As measured, Bi2Se3 (R-3m) has a volume of 28.38 Å³/atom (diffraction). Within PBE+D3(BJ), α-dibismuth triselenide is found to have a volume of 28.1 Å³/atom.
The (100) surface of CeFeSi (P4/nmm) (8.0 Å film) was studied in PBEsol, where its largest spin moment on one atom equals 0.000 μB.
A (11-20)-oriented surface of ordered Mg0.25Zn0.75O (#156) (slab thickness = 6.6 Å) was studied in HSE06@PBE, where its ionization potential equals 7.43 eV.
Within LDA, a (11-20)-oriented surface of ilmenite-type magnesium metagermanate (#148) (slab thickness = 7.4 Å) (remark: doubtful: it includes the strain energy of another functional's geometry) is found to have a surface energy of 1.78 J/m2.
Within optB86b-vdW, MoCoSi (#216) is found to have a largest spin moment on one atom of 0.320 μB.
SnPbGe2F8 (P1) was studied in optB88-vdW (remark: doubtful: it includes the strain energy of another functional's geometry), where its energy of mixing from SnGeF4 and PbGeF4 in the P21 structure equals 1.105 meV/atom.
Within PBE, the (10-11) surface of LaAl2Pb2 (P-3m1) (10.9 Å film) is found to have a surface energy of 0.58 J/m2.
A (11-20)-oriented surface of Cd2HgSeTe2 (#156) (slab thickness = 4.5 Å) was studied in PET-MAD-S 1.6 (machine-learned potential), where its surface energy equals 0.21 J/m2.
Janus PtSSe was studied in LDA (remark: doubtful), where its density of states within about 0.2 eV of the Fermi level equals 0.169 states/eV per atom.
Sr2CaMgF8 (#139) was studied in r2SCAN, where its mean electronic relative permittivity equals 2.172.
Within AM05, a (11-20) film of NiAs (about 7 Å thick, with Co for the outermost Ni) is found to have a calculated band gap of 0.00 eV.
Within PBE, Ti3Sb (#223) is found to have a density of states within about 0.4 eV of the Fermi level of 1.520 states/eV per atom.
Within PBEsol, a neutral C vacancy defect (site 4 of 5) in MoSi4C5 (#160) (simulation box of 40 atoms) is found to have a mean outward shift of the defect site's first shell of neighbours of 0.047 Å and a largest shift of a host atom of 0.053 Å.
Within PBEsol, a (0 1 0)-oriented surface of calcium zirconium sulfide (#62) (slab thickness = 5.5 Å) is found to have a mean distance to the nearest neighbour of 2.453 Å, a distance between the film's outermost nuclei of 5.688 Å and a shortest distance between two atoms of 2.304 Å.
Within MACE-MPA-0 (machine-learned potential), cerium oxytelluride (#139) is found to have a formation energy of -2.95 eV/atom.
Sc replacing Hf (3-fold site) in Hf2S2SeTe (#156) (dopant: Sc, 25%) was studied in r2SCAN+D3(BJ) (remark: doubtful: the average over energy may be far from the value at the Fermi level itself, and can even change the other way), where its density of states within about 0.4 eV of the Fermi level equals 0.131 states/eV per atom.